{"formula": "manganese telluride", "sg": "F-43m", "xc": "r2SCAN+rVV10", "formation energy from the elements [eV/atom]": -0.54, "measured": "MnTe (hexagonal, P63/mmc): formation enthalpy -109.2 kJ/mol (298 K)"}
{"formula": "PdGeS3", "sg": "C2/m", "xc": "r2SCAN+rVV10", "formation energy from the elements [eV/atom]": -0.43}
{"formula": "AlICl4", "sg": "C2/c", "xc": "r²SCAN", "formation energy from the elements [eV/atom]": -1.22}
{"formula": "HoPb2SbO6", "sg": "P21/c", "xc": "r²SCAN", "formation energy from the elements [eV/atom]": -2.08}
{"formula": "Ga2AgO4H", "sg": "R-3m", "xc": "r2SCAN+rVV10", "formation energy from the elements [eV/atom]": -1.60}
{"formula": "MnLi4OF4", "sg": "I4/mmm", "xc": "r²SCAN", "formation energy from the elements [eV/atom]": -2.86}
{"formula": "Hf2SnB3", "sg": "P-6m2", "xc": "r²SCAN", "formation energy from the elements [eV/atom]": -0.83}
{"formula": "Ca3Ni7B2", "sg": "R-3m", "xc": "r²SCAN", "formation energy from the elements [eV/atom]": -0.32}
{"formula": "Be2NaF5", "sg": "C2/c", "xc": "r²SCAN", "formation energy from the elements [eV/atom]": -3.31}
{"formula": "Cd2MnP2", "sg": "C2/m", "xc": "r2SCAN+rVV10", "formation energy from the elements [eV/atom]": -0.12}
{"formula": "Si2SeCl2", "sg": "Cmcm", "xc": "r2SCAN+D4", "formation energy from the elements [eV/atom]": -0.82}
{"formula": "LiTlO", "sg": "Pmmn", "xc": "rev-vdW-DF2", "formation energy from the elements [eV/atom]": -1.30}
{"formula": "ZrB", "sg": "Cmcm", "xc": "r²SCAN", "formation energy from the elements [eV/atom]": -0.73}
{"formula": "MgCu2Na2Te3", "sg": "P63mc", "xc": "r²SCAN", "formation energy from the elements [eV/atom]": -0.71}
{"formula": "Pt5AgSi", "sg": "P4/mmm", "xc": "r²SCAN", "formation energy from the elements [eV/atom]": -0.32}
{"formula": "BaSrNH", "sg": "R3m", "xc": "r2SCAN+rVV10", "formation energy from the elements [eV/atom]": -0.76}
{"formula": "Ru2YGe2", "sg": "I4/mmm", "xc": "r²SCAN", "formation energy from the elements [eV/atom]": -0.70}
{"formula": "Os2PrSi2", "sg": "I4/mmm", "xc": "r²SCAN", "formation energy from the elements [eV/atom]": -0.75}
{"formula": "VTiC", "sg": "R3m", "xc": "r²SCAN", "formation energy from the elements [eV/atom]": -0.59}
{"formula": "Nd3LiSiSe4S3", "sg": "P63", "xc": "r2SCAN+rVV10", "formation energy from the elements [eV/atom]": -1.82}
{"formula": "KGe5As5P2", "sg": "Pmc21", "xc": "r2SCAN+rVV10", "formation energy from the elements [eV/atom]": -0.14}
{"formula": "PrRe2C2", "sg": "Fddd", "xc": "r²SCAN", "formation energy from the elements [eV/atom]": -0.03}
{"formula": "Li2PdPt", "sg": "P63/mmc", "xc": "r²SCAN", "formation energy from the elements [eV/atom]": -0.52}
{"formula": "Na3Dy2(BO3)3", "sg": "C2", "xc": "r²SCAN", "formation energy from the elements [eV/atom]": -2.90}
{"formula": "rock-salt CdTe", "sg": "Fm-3m", "xc": "rev-vdW-DF2", "formation energy from the elements [eV/atom]": -0.28, "measured": "CdTe (F-43m): formation enthalpy -102 kJ/mol (293 K)"}
{"formula": "Rh2BaC", "sg": "P4/mmm", "xc": "r²SCAN", "formation energy from the elements [eV/atom]": -0.16}
{"formula": "IrSeBr", "sg": "F-43m", "xc": "r2SCAN+rVV10", "formation energy from the elements [eV/atom]": -0.33}
{"formula": "ZrAuTe5", "sg": "Cmcm", "xc": "r2SCAN+rVV10", "formation energy from the elements [eV/atom]": -0.49}
{"formula": "RbKCeTeO6", "sg": "R3", "xc": "r2SCAN+rVV10", "formation energy from the elements [eV/atom]": -2.17}
{"formula": "lithium manganese(III) oxide", "sg": "I41/amd", "xc": "r2SCAN+U", "formation energy from the elements [eV/atom]": -2.15, "measured": "LiMnO2 (Pmmn): formation enthalpy -839.4 kJ/mol (powder, 300 K)"}
{"formula": "thallium metavanadate", "sg": "R-3", "xc": "r2SCAN+rVV10", "formation energy from the elements [eV/atom]": -2.08}
{"formula": "SnTa5H4", "sg": "P-4m2", "xc": "r²SCAN", "formation energy from the elements [eV/atom]": -0.06}